- C54 TiGe2 in Fddd, (010) facet, film 13.0 angstroms in thickness: DFT-r2SCAN density of states within about 0.2 eV of the Fermi level 0.432 states/eV per atom
- Sr2HfTiO6 in P4/mmm: SevenNet-l3i5 (machine-learned potential) energy of formation -3.2 eV/atom
- delafossite CuInO2 in R-3m: r2SCANh computed band gap 1.4 eV
- ordered GeS0.5Se0.5 in P21/m, atomically thin sheet, 2 layers thick: HSE06@PBE computed band gap 1.7 eV; vs experimental value: bulk GeS0.5Se0.5 (alloy, Pnma): band gap = 1.28 eV (optical absorption)
- CoPd2Ni in Pmmm, (110) facet, film 6.4 angstroms in thickness: DFT-PBEsol (remark: doubtful: the cells may differ in a second way, such as a distortion that only some of them made, so their differences needn't come from the stated change) work function 5.2 eV
- NiRhCuAl in Pmm2, (110) surface, 4.3 Å film: DFT-r2SCAN work function 4.9 eV
- CdCl2 in Pnnm, (001) surface, 5.8 Å film: rSCAN electron affinity 4.6 eV
- Ge2SiN4 in I-42d, neutral missing Ge atom (V_{Ge}), 28-atom supercell, referenced to the pure elements: DFT-PBEsol defect formation energy 8.5 eV
- InGa3Al2N6 in P3m1, Cd dopant on an Al site (Cd_{Al}) (site 2 of 2), sublattice concentration 1/6: DFT-r2SCAN (remark: doubtful: the moment doesn't fit the electron count, so bands are partly filled on this k-mesh) net spin moment of the cell 0.747 μB, largest spin moment on one atom 0.175 μB
- B1 InN, (110) facet, film 11.5 angstroms in thickness: PBE+D4 work function 4.4 eV
- LaPd2Sb2 in P4/nmm: optB86b-vdW density of states within about 0.4 eV of the Fermi level 0.408 states/eV per atom
- ordered Na0.5Li0.5Cl in P4/mmm: DFT-r2SCAN volume 20 Å³/atom